Calculated properties

Compound & Symmetry & System & measured & Method & Remark & Result \\
\hline
SnGeC2 & - & neutral Ge vacancy in a sheet, 32-atom cell, from the pure elements & - & GGA-PBE & doubtful: it includes the strain energy of another functional's geometry & formation energy E_f 6.9 eV \\
Ga2SbAs & Pmm2 & Bi dopant on an As site (site 2 of 2), on 1 of 6 sublattice sites & - & SevenNet-l3i5 (machine-learned potential) & - & substitution energy E_sub 0.9 eV \\
SbNiO3 & R3 & - & - & r²SCAN & - & largest single-site spin moment (m_max) 1.619 μ_B \\
VTaC & P3m1 & - & - & MACE-MPA-0 (machine-learned potential) & - & single-crystal elastic constant C44 77.58 GPa \\
Zr2SiGe & P21/m & (010) face, 3.9-Å-thick slab & - & GGA-PBE & - & work function φ 3.9 eV \\
ZnBaOS & Cmcm & - & volume = 19.47 Å³/atom (240 K, diffraction) & optB88-vdW & - & cell volume per atom 20 Å3/atom \\
YCl3 & C2/m & sheet, 1 ML & - & PBE+D3(BJ) & - & hole effective mass m_h* harmonically averaged over directions 1.604 mₑ \\
TaB & - & (001) film, ≈8 Å thick, Ta → W substitution at the outermost Ta sites & - & GGA-PBEsol & - & mean NN distance 2.053 Å; thickness d from the bottommost to the topmost atom 6.119 Å; substituent–host nearest-neighbor distance in the film 2.267 Å \\